[r2SCAN] Pd8Al (I4/mmm): volume per atom = 14.8 A^3/atom
[r2SCAN] BaPb3Se4 (P4/mmm): volume per atom = 31.4 A^3/atom
[r2SCAN] Cr2Rh2C (R-3m): volume per atom = 11.2 A^3/atom
[PBEsol] Ba2SeTe (P4/mmm): volume per atom = 38.6 A^3/atom
[r2SCAN] dinickel silicide (I4/mmm): volume per atom = 12.1 A^3/atom [observed: Ni2Si (P63/mmc): volume 10.51 Å³/atom (diffraction)]
[PET-OMat-S (machine-learned potential)] In4GeSb2Se (Fmm2): volume per atom = 33.8 A^3/atom
[r2SCAN] In4S3Se3 (C2): volume per atom = 24.1 A^3/atom
[PBEsol] PbFCl-type HoSF: volume per atom = 15.7 A^3/atom [observed: volume 16.11 Å³/atom (diffraction)]